- YHf<sub>2</sub>B<sub>6</sub> (R-3m): PET-OMAD-S (machine-learned potential) ΔH<sub>f</sub> -0.9 eV per atom
- TaWTiRu (F-43m): PBEsol elastic-constant Debye temperature T<sub>D</sub> 332.1 K
- potassium lanthanum sulfide (R-3m): PBEsol+D3(BJ) V/N 27 Å³ per atom [expt.: volume 28.79 Å³/atom (300 K, diffraction)]
- Ga<sub>3</sub>P<sub>2</sub>N (P3m1): PBEsol G<sub>Hill</sub> 52.74 GPa, E<sub>VRH</sub> 134.3 GPa, C11 166.8 GPa, C12 65.06 GPa, C13 52.67 GPa, C33 216.7 GPa